crystal  space group  case  lab value  theory  result
KNaCuP  Pmma, #51  -  -  r2SCANh  magnetic moment 0.00 μB/atom
Ba4PoS3  C2/m, #12  -  -  HSE06  calculated band gap 2.19 eV
Sc3Bi2Se  Fddd, #70  -  -  r²SCAN  surface energy of the lowest termination of the easiest face 0.43 J/m²; work function of the lowest termination of the easiest face 3.67 eV
UO2(OH)2  Pbca  -  volume = 12.59 Å³/atom (diffraction)  r2SCAN+rVV10  volume 12.2 Å³/atom
Mn5FeCr6N12  P4mm, #99  -  -  r²SCAN  magnetic moment 0.00 μB/atom
Nb3O4N2  I4/mcm, #140  -  -  r²SCAN  volume 12.4 Å³/atom
LiScHf3Te4Se4  P3m1  -  -  r2SCAN+rVV10  volume 27.1 Å³/atom
iron monosilicide  C2/m, #12  -  FeSi (phase not stated): saturation moment per atom = 0.1 μB (5 K, disordered alloy, per Fe atom, magnetisation measurements)  r²SCAN  largest atomic moment 1.86 μB; magnetisation 0.70 T; size of the spin polarisation at Fermi level 15 %; lead of parallel spins over the best other order 13 meV per magnetic atom
Ti2Bi2N  R-3m, #166  (0001) facet  -  vdW-DF-cx  work function 4.13 eV
ZnInGaON2  Cc, #9  -  -  r²SCAN  density 6.33 g/cm³; energy above competing phases 33 meV/atom; cohesive energy 3.96 eV/atom
Zn2TeO5  Cmcm, #63  (001) facet  -  r²SCAN  surface energy 0.72 J/m2
PtAl3  Pnma  -  -  r²SCAN  formation energy -0.70 eV/atom
CsSr5N10  Cmme, #67  -  -  r2SCAN+rVV10  formation energy -0.66 eV/atom
BeBCN3  C2221, #20  -  -  r²SCAN  magnetic moment 0.00 μB/atom
GeMo3O8  P63mc, #186  -  -  HSE06  volume 11.5 Å³/atom
Sr2HfTe4  Pbam, #55  -  -  r2SCAN+rVV10  density 5.92 g/cm³; cohesive energy 4.44 eV/atom